indium aluminum nitride In₃AlN₄ [Pm] by DFT-PBEsol -> shear modulus (Hill average) 64.63 GPa, Young's modulus (Hill average) 169.4 GPa, Poisson's ratio (Hill average) 0.310, Vickers hardness (empirical estimate) 9.759 GPa, longitudinal speed of sound in a polycrystal 6.110 km/s
Pd2RuNiGe2 [P-6m2] by MACE-MPA-0 (machine-learned potential) -> shear modulus (Hill average) 22.75 GPa, Young's modulus (Hill average) 65.29 GPa, elastic constant C11 229.3 GPa, elastic constant C12 201.2 GPa, elastic constant C13 119.0 GPa, elastic constant C33 200.5 GPa
Mg₂PBr [R3m] by PBE+D3(BJ) -> shear modulus (Hill average) 11.24 GPa, Young's modulus (Hill average) 30.18 GPa, elastic constant C11 69.73 GPa, elastic constant C12 40.51 GPa, elastic constant C13 14.73 GPa
gold indium sulfide AuInS₂ [P3m1] by PET-MAD-S 1.6 (machine-learned potential) -> shear modulus (Hill average) 9.17 GPa, Young's modulus (Hill average) 25.85 GPa, elastic constant C11 91.11 GPa, elastic constant C12 71.49 GPa, elastic constant C13 14.84 GPa, elastic constant C33 68.25 GPa
molybdenum cobalt silicide MoCoSi [P-62m] by MACE-MPA-0 (machine-learned potential) -> shear modulus (Hill average) 108.7 GPa, Young's modulus (Hill average) 286.4 GPa, elastic constant C11 372.8 GPa, elastic constant C12 159.2 GPa, elastic constant C13 238.4 GPa, elastic constant C33 349.9 GPa
Ba2SrSn3O9 [Cmmm] by rigid-ion Morse (force field) -> shear modulus (Hill average) 91.73 GPa, Young's modulus (Hill average) 229.7 GPa, Poisson's ratio (Hill average) 0.252, longitudinal speed of sound in a polycrystal 6.333 km/s, transverse speed of sound in a polycrystal 3.648 km/s, elastic Debye temperature 502.2 K
BaPbHf2O6 [Pmm2] by SevenNet-l3i5 (machine-learned potential) -> shear modulus (Hill average) 76.26 GPa, Young's modulus (Hill average) 194.3 GPa, Poisson's ratio (Hill average) 0.274, longitudinal speed of sound in a polycrystal 5.221 km/s, transverse speed of sound in a polycrystal 2.912 km/s, elastic Debye temperature 393.8 K
Au-Al-Ga compound AuAlGa [F-43m] by MACE-MPA-0 (machine-learned potential) -> shear modulus (Hill average) 26.74 GPa, Young's modulus (Hill average) 72.73 GPa, elastic constant C11 110.0 GPa, elastic constant C12 74.77 GPa, elastic constant C44 35.35 GPa, Poisson's ratio (Hill average) 0.360
magnesium cobalt oxide Mg₂Co₃O₅ [I-4m2] by rigid-ion Morse (force field) -> shear modulus (Hill average) 31.68 GPa, Young's modulus (Hill average) 87.33 GPa, elastic constant C11 183.5 GPa, elastic constant C12 63.72 GPa, elastic constant C13 111.8 GPa, elastic constant C33 135.1 GPa
3C-SiC [F-43m] by GFN1-xTB (tight binding) -> shear modulus (Hill average) 137.3 GPa, Young's modulus (Hill average) 336.7 GPa, elastic constant C11 330.1 GPa, elastic constant C12 141.9 GPa, elastic constant C44 176.9 GPa; vs observed: shear modulus 192 GPa (zinc blende (3C, beta), quoted earlier experiment), Young's modulus 414 GPa (polycrystal, chemically vapor deposited, fully dense), C11 395 GPa, C12 142 GPa (cubic), C44 256 GPa (β, single crystal, 298 K)
yttrium scandium indium nitride YScInN₃ [P3m1] by MACE-MPA-0 (machine-learned potential) -> shear modulus (Hill average) 95.36 GPa, Young's modulus (Hill average) 239.2 GPa, elastic constant C11 326.1 GPa, elastic constant C12 106.3 GPa, elastic constant C13 80.55 GPa, elastic constant C33 281.2 GPa
indium aluminum phosphide In₂AlP₃ [P3m1], on the lattice of In2AlAs3 by PET-OMAD-S (machine-learned potential) -> shear modulus (Hill average) 31.84 GPa, Young's modulus (Hill average) 76.03 GPa, elastic constant C11 88.33 GPa, elastic constant C12 20.51 GPa, elastic constant C13 14.69 GPa, elastic constant C33 96.00 GPa
In₂GaP₂As [P3m1] by MACE-MPA-0 (machine-learned potential) -> shear modulus (Hill average) 27.15 GPa, Young's modulus (Hill average) 71.21 GPa, elastic constant C11 103.8 GPa, elastic constant C12 44.59 GPa, elastic constant C13 37.81 GPa, elastic constant C33 118.2 GPa
diamond-cubic Ge [Fd-3m], at 3 GPa by DFT-PBE -> shear modulus (Hill average) 47.80 GPa, Young's modulus (Hill average) 117.5 GPa, elastic constant C11 118.4 GPa, elastic constant C12 49.24 GPa, elastic constant C44 59.37 GPa, Poisson's ratio (Hill average) 0.229; vs observed: Ge (Fd-3m) at ambient pressure: shear modulus 55 GPa (polycrystal, 298 K), Young's modulus 141 GPa (orientation average), C12 48.23 GPa (single crystal, 298 K), Poisson's ratio 0.28; Ge (diamond structure, Fd-3m) at ambient pressure: C11 126 GPa (298 K), C44 67.7 GPa (298 K)
CdZnSnGeO₆ [R3] by SevenNet-l3i5 (machine-learned potential) -> shear modulus (Hill average) 40.15 GPa, Young's modulus (Hill average) 110.2 GPa, elastic constant C11 267.7 GPa, elastic constant C12 138.4 GPa, elastic constant C13 83.46 GPa, elastic constant C33 186.1 GPa
Zn₄TeO₇ [F-43m] by DFT-PBEsol -> shear modulus (Hill average) 30.89 GPa, Young's modulus (Hill average) 86.09 GPa, elastic constant C11 154.2 GPa, elastic constant C12 125.0 GPa, elastic constant C44 50.73 GPa, Poisson's ratio (Hill average) 0.394
GeSi4C5 [R3m] by PET-OMat-S (machine-learned potential) -> shear modulus (Hill average) 173.6 GPa, Young's modulus (Hill average) 403.8 GPa, elastic constant C11 451.4 GPa, elastic constant C12 96.32 GPa, elastic constant C13 48.84 GPa, elastic constant C33 505.3 GPa
indium aluminum phosphide InAl₂P₃ [P3m1] by PET-OMat-S (machine-learned potential) -> shear modulus (Hill average) 40.21 GPa, Young's modulus (Hill average) 102.1 GPa, elastic constant C11 132.7 GPa, elastic constant C12 46.53 GPa, elastic constant C13 38.91 GPa, elastic constant C33 148.7 GPa
La-Sn-Pb compound LaSnPb₂ [P4/mmm] by PET-MAD-S 1.6 (machine-learned potential) -> shear modulus (Hill average) 14.76 GPa, Young's modulus (Hill average) 39.59 GPa, elastic constant C11 59.20 GPa, elastic constant C12 46.88 GPa, elastic constant C13 28.48 GPa, elastic constant C33 53.39 GPa
magnesium zinc oxide MgZn₆O₇ [Cm] by SevenNet-0 (machine-learned potential) -> shear modulus (Hill average) 37.96 GPa, Young's modulus (Hill average) 103.5 GPa, Poisson's ratio (Hill average) 0.364, longitudinal speed of sound in a polycrystal 5.925 km/s, transverse speed of sound in a polycrystal 2.740 km/s, elastic Debye temperature 397.0 K
mercury zinc sulfide Hg₃Zn₅S₈ [Pm] by PET-OMAD-S (machine-learned potential) -> shear modulus (Hill average) 24.46 GPa, Young's modulus (Hill average) 65.53 GPa, Poisson's ratio (Hill average) 0.339, longitudinal speed of sound in a polycrystal 4.175 km/s, transverse speed of sound in a polycrystal 2.059 km/s, elastic Debye temperature 248.2 K
lonsdaleite Si by Stillinger-Weber (force field) -> shear modulus (Hill average) 47.96 GPa, Young's modulus (Hill average) 124.3 GPa, energy relative to the Cmcm structure -189.8 meV/atom, Poisson's ratio (Hill average) 0.296, Vickers hardness (empirical estimate) 7.242 GPa, longitudinal speed of sound in a polycrystal 8.427 km/s; vs observed: Si (Fd-3m): shear modulus 66.2 GPa, Young's modulus 169 GPa (single crystal, bulk crystal), Poisson's ratio 0.27 (298 K), longitudinal speed of sound 9.04 km/s; Si (cubic, Fd-3m): Knoop hardness 11.28 GPa (298 K)
copper zinc oxide CuZn₅O₆ [P-4m2] by SevenNet-l3i5 (machine-learned potential) -> shear modulus (Hill average) 30.90 GPa, Young's modulus (Hill average) 85.90 GPa, elastic constant C11 188.7 GPa, elastic constant C12 83.67 GPa, elastic constant C13 120.6 GPa, elastic constant C33 145.3 GPa
RuCuAl [F-43m] by DFT-PBEsol -> shear modulus (Hill average) 15.92 GPa, Young's modulus (Hill average) 46.24 GPa, elastic constant C11 179.7 GPa, elastic constant C12 152.8 GPa, elastic constant C44 17.83 GPa, Poisson's ratio (Hill average) 0.452
Ba-Mg-Bi compound BaMg₂Bi₂ [P-3m1], on the lattice of BaMg2Sb2 by MACE-MPA-0 (machine-learned potential) -> shear modulus (Hill average) 22.29 GPa, Young's modulus (Hill average) 57.49 GPa, elastic constant C11 75.36 GPa, elastic constant C12 30.98 GPa, elastic constant C13 33.21 GPa, elastic constant C33 65.40 GPa
gallium indium aluminum antimonide Ga₂InAlSb₄ [P3m1] by DFT-PBEsol (remark: doubtful) -> shear modulus (Hill average) 21.09 GPa, Young's modulus (Hill average) 55.31 GPa, elastic constant C11 75.16 GPa, elastic constant C12 42.78 GPa, elastic constant C13 26.03 GPa, elastic constant C33 99.95 GPa
magnesium tin nitride MgSnN₂ [P3m1] by DFT-PBE -> shear modulus (Hill average) 56.98 GPa, Young's modulus (Hill average) 146.5 GPa, elastic constant C11 205.0 GPa, elastic constant C12 85.61 GPa, elastic constant C13 62.93 GPa, elastic constant C33 193.7 GPa
scandium gallium aluminum sulfide Sc₂GaAlS₆ [Cm] by SevenNet-l3i5+D3(BJ) (machine-learned potential) -> shear modulus (Hill average) 28.83 GPa, Young's modulus (Hill average) 75.69 GPa, Poisson's ratio (Hill average) 0.313, longitudinal speed of sound in a polycrystal 5.763 km/s, transverse speed of sound in a polycrystal 3.008 km/s, elastic Debye temperature 370.7 K
Pt-Co-Al compound PtCo₅Al₂ [R-3m] by PET-OMat-S (machine-learned potential) -> shear modulus (Hill average) 39.92 GPa, Young's modulus (Hill average) 111.8 GPa, elastic constant C11 305.4 GPa, elastic constant C12 149.0 GPa, elastic constant C13 105.6 GPa, elastic constant C33 346.5 GPa
barium calcium hafnium oxide BaCaHf₂O₆ [Pmm2] by MACE-MPA-0 (machine-learned potential) -> shear modulus (Hill average) 72.28 GPa, Young's modulus (Hill average) 185.7 GPa, Poisson's ratio (Hill average) 0.285, longitudinal speed of sound in a polycrystal 5.764 km/s, transverse speed of sound in a polycrystal 3.162 km/s, elastic Debye temperature 430.6 K
strontium barium fluoride SrBaF₄ [P4/mmm] by DFT-PBE -> shear modulus (Hill average) 26.98 GPa, Young's modulus (Hill average) 70.20 GPa, elastic constant C11 93.03 GPa, elastic constant C12 41.78 GPa, elastic constant C13 39.12 GPa
MAB phase Mo₂AlB₂ by PET-OMat-S (machine-learned potential) -> shear modulus (Hill average) 149.4 GPa, Young's modulus (Hill average) 373.5 GPa, Poisson's ratio (Hill average) 0.250, longitudinal speed of sound in a polycrystal 7.892 km/s, transverse speed of sound in a polycrystal 4.555 km/s, elastic Debye temperature 675.0 K